Computed values

Task: estimate the r2SCAN result for TiMnIrSi (F4̄3m).
Answer: ΔE_f -0.74 eV per atom

Q: What does HSE06 give for BeCo₂O₄ (Fd3̄m)?
A: The theoretical minimum direct band gap is 4.07 eV.

Q: What does RPBE give for the (112) facet of LaCuSi (I4₁md)?
A: The DFT-RPBE adsorption energy E_ad of molecularly adsorbed N₂ is -0.13 eV.

Task: estimate the r2SCAN result for the (100) surface of SrNi4Al (Cmmm) (no spin).
Answer: vacuum work function 3.51 eV

Q: What does r2SCAN+rVV10 give for NaAlTe₂ (I4̄2d)?
A: The mass per unit volume is 3.82 g/cm³, the energy relative to competing phases is 7 meV atom⁻¹ and the E_coh is 3.27 eV per atom.

Task: estimate the PBE result for half-Heusler MnPtBi.
Answer: ΔE_f -0.13 eV per atom

Q: What does r2SCAN give for Y₂NiGa (Amm2)?
A: The average volume per atom is 22.0 Å³/atom.

Task: estimate the r2SCAN+D4 result for Ge3Si2Te5 (Cm).
Answer: theoretical minimum direct band gap 0.44 eV

Q: What does r2SCAN give for LaIr₂Si₂ (I4/mmm)?
A: The average volume per atom is 17.7 Å³/atom.
In the lab, LaIr2Si2 (I4/mmm) shows a volume of 17.18 Å³/atom (diffraction).

Q: What does PBEsol give for a cubic (3C) Al₃GaN₄ film 10 microns thick with a dopant density of 5 x 10^16 cm^-3?
A: The ΔE vs. binaries is 19.3 meV atom⁻¹.

Task: estimate the r2SCAN+rVV10 result for the (001) surface of BaRuP (P4/nmm).
Answer: surface energy per unit area 0.38 J m⁻²

Task: estimate the DD-r2SCANH with spin-orbit coupling result for 3R-AgScO₂.
Answer: theoretical band-gap energy 3.99 eV
In experiments on it, the optical gap is 3.8 eV (powder, diffuse reflectance).

Task: estimate the PBEsol result for SiO2: α-quartz with 1 B added, and 1 O and 1 Si removed, in charge state −1, structure c30c66.
Answer: energy relative to the starting structure -1.02 eV

Task: estimate the LDA result for ordered Na₀.₂Li₀.₈ (R3̄m).
Answer: total magnetic moment per atom 0.00 Bohr magnetons per atom

Task: estimate the r2SCAN result for PrZrN2 (R-3m) (remark: 4f moments left out).
Answer: total magnetic moment per atom 0.00 Bohr magnetons per atom

Task: estimate the r2SCAN+rVV10 result for the (010) facet of BaTh₄Pt₅ (Cmcm).
Answer: surface energy per unit area 0.36 J m⁻²